ordered GaTe0.5Se0.5 (P63mc, No. 186), neutral tellurium on the selenium site (Te_{Se}), 72 atoms per supercell, pure elements as reference; r2SCAN+D3(BJ)-ATM (remark: doubtful: it includes the strain energy of another functional's geometry); E_form: 0.43 eV
orthorhombic platinum silicide, zinc atom occupying a platinum lattice site (Zn_{Pt}), 1 out of 16; PBE; lattice parameter along the a axis: 5.643 Å; b lattice parameter: 3.640 Å; lattice constant c: 5.993 Å; average nearest-neighbor distance at the 10-coordinate dopant site: 2.685 Å; per-atom volume change ΔV/V0: 0.122 %
H2FeO2 (P-3m1), sheet, 5 layers; rev-vdW-DF2; largest atomic spin magnetic moment: 3.610 Bohr magnetons
zirconia (ZrO2) (Pca21, No. 29); PBE; lattice parameter along the a axis: 5.325 Å; b lattice parameter: 5.099 Å; lattice constant c: 5.129 Å; crystallographic density Dx: 5.878 g/cm3; mean NN distance: 2.076 Å; shortest interatomic distance: 2.045 Å [experimental value: a = 5.26, b = 5.068, c = 5.077 Å (diffraction, on the paper's own axes); ZrO2 (phase not stated): density 5.9 g/cm³ (ceramic, printed as specific gravity)]
InGaAl2O6 (R3), neutral Ga vacancy, 40-atom cell; PBE; avg. 1NN radial relaxation around the defect (+ outward, − inward): 0.180 Å; maximum host-atom displacement: 0.270 Å
HfN (P63/mmc), neutral N vacancy, 36-atom cell, Hf-rich; PBE (remark: doubtful: it includes the strain energy of another functional's geometry); E_form: -0.08 eV
MgZnCd4O6 (P3m1); PBE; mixing energy relative to MgZn5O6 and MgCd5O6 in the P3m1 structure: 21.71 meV per atom
Zn3SeTe2 (Cmc21, No. 36), neutral tellurium monovacancy (V_{Te}) (site 2 of 2), 24-atom supercell; PBE; avg. 1NN radial relaxation around the defect (+ outward, − inward): -0.037 Å; maximum host-atom displacement: 1.223 Å
ordered Sn0.25Ge0.75 (P3m1, No. 156), neutral germanium monovacancy (V_{Ge}) (site 5 of 6), 32-atom supercell, Ge-rich conditions; LDA (remark: doubtful: a label or description may not fit the structure that was computed); E_form: 1.72 eV
titanium diantimonide (TiSb2) (I4/mcm, No. 140), (101) face, 10.8 Å thick film; LDA; workfunction: 4.32 eV
RbAuC2N2 (R-3, No. 148); PBE; formation enthalpy: -0.16 eV/atom
NiRuSi4 (P4/mmm); PBE (remark: doubtful: it includes the strain energy of another functional's geometry); mixing energy relative to NiSi2 and RuSi2 in the Fm-3m structure: -54.97 meV per atom
ordered Mg0.5Zn0.5O (R-3m, No. 166), neutral magnesium on the zinc site (Mg_{Zn}), 28 atoms per supercell, pure elements as reference; PBE; E_form: -2.90 eV
SrSnMoO6 (P312, No. 149); HSE06@PBE; computed smallest valence-to-conduction band gap at the same k-point: 3.942 eV
AlBN2, (11-20) film, about 9 Å thick ({110} on the underlying cubic axes), with P for the outermost N; PBE; ionization energy: 5.32 eV
aluminum (Al), (001) face, 10.0 Å thick film; MACE-MPA-0 (machine-learned potential); γ_surf: 1.00 J/m^2 [experimental value: Al (fcc, Fm-3m): mean surface energy 1.085 J/m² (polycrystal)]